Calculated properties

Compound & Symmetry & System & observed & Theory & Remark & Result \\
\hline
Sc$_{2}$SnAs (scandium tin arsenide) & R$\bar{3}$m & - & - & MS-PBEl & - & mean density of states in a window of roughly ±0.2 eV centred on E$_{F}$ 0.343 states/eV per atom; average Fermi velocity 5.389 10⁵ m/s \\
Cd$_{3}$SeTe$_{2}$ & Imm2 & - & - & DFT-PBEsol & - & average volume per atom 32.0 Å³/atom \\
ZnO (zinc oxide) & F$\bar{4}$3m & uniaxial strain ε = -2.4% along [001] & unstrained ZnO (zinc blende, F-43m): band gap = 3.27 eV & DFT-r2SCAN & - & calculated smallest valence-to-conduction band gap at the same k-point 1.078 eV \\
Li$_{2}$CdSnSe$_{4}$ (lithium cadmium tin selenide) & I$\bar{4}$2m & - & Li2CdSnSe4 (Pna21): volume = 25.80 Å³/atom (293 K, diffraction) & vdW-DF-cx & - & average volume per atom 26.2 Å³/atom \\
ordered Ge$_{0.625}$Si$_{0.375}$ & Cm & (010) plane strained biaxially by +1% & - & B3LYP+SOC & doubtful: the k-points may have missed a band edge, or a crossing of bands & calculated energy gap 1.34 eV \\
MgS (magnesium sulfide) & Pmmn & - & MgS (Fm-3m): density = 2.68 g/cm³ (pycnometry) & DFT-r2SCAN & - & theoretical density 1.918 g/cc; mean nearest-neighbour distance 2.439 Å; lattice parameter a 4.045 Å; unit-cell parameter b 12.43 Å; unit-cell edge length c 5.824 Å; mean distance d$_{avg}$ of the 4 nearest atoms from the Mg site 2.451 Å \\
Lu$_{5}$YO$_{9}$ (lutetium yttrium oxide) & P31m & - & - & DFT-HSE06 & - & average volume per atom 12.9 Å³/atom \\
Rb$_{6}$Cl$_{2}$I$_{3}$Br & C2 & - & - & DFT-r2SCAN & - & harmonic mean of the directional hole effective masses 1.562 m_e; highest Γ-point phonon frequency of the simulation cell 119.0 cm-1; energy of mixing ΔE$_{mix}$ (reference states: Rb$_{3}$ClBr$_{2}$ and Rb$_{3}$ClI$_{2}$, both in space group Immm) 3.421 meV atom⁻¹ \\
Cd2HgZnS4 & Pmm2 & - & - & MACE-MPA-0 (machine-learned potential) & - & formation energy per atom -0.55 eV atom⁻¹ \\
corundum-type V2O3 & R-3c & +1.6% uniaxial strain along [0001] & - & DFT-r2SCAN & doubtful: two programs disagree under PBEsol & spin polarization near E$_{F}$ 100 % \\
Cr-Rh compound CrRh$_{2}$ & P6$_{3}$/mmc & (11$\bar{2}$0) plane strained biaxially by +2% & - & DFT-r2SCAN & - & average volume per atom 13.4 Å³/atom \\
Tl3OCl & C2/m & - & - & HISS+SOC & - & calculated smallest valence-to-conduction band gap at the same k-point 1.333 eV \\
IrPTe & Pmn2$_{1}$ & - & - & PET-OMat-S+D3(BJ) (machine-learned potential) & - & bulk elastic modulus 162 GPa \\
ZrMo$_{2}$N$_{3}$ (zirconium molybdenum nitride) & P4/mmm & - & - & r²SCAN+rVV10 & - & average volume per atom 10.7 Å³/atom \\
Hf$_{5}$TiS$_{6}$ (hafnium titanium sulfide) & P$\bar{6}$2m & (0001) plane strained biaxially by +2% & - & r²SCAN-L & - & average volume per atom 17.2 Å³/atom \\
Sr$_{2}$Sb$_{2}$O$_{2}$S$_{3}$ & C2/m & - & Sr2Sb2O2S3 (P21/c): band gap = 2.44 eV (powder, diffuse reflectance) & BEEF-vdW & - & calculated energy gap 1.22 eV \\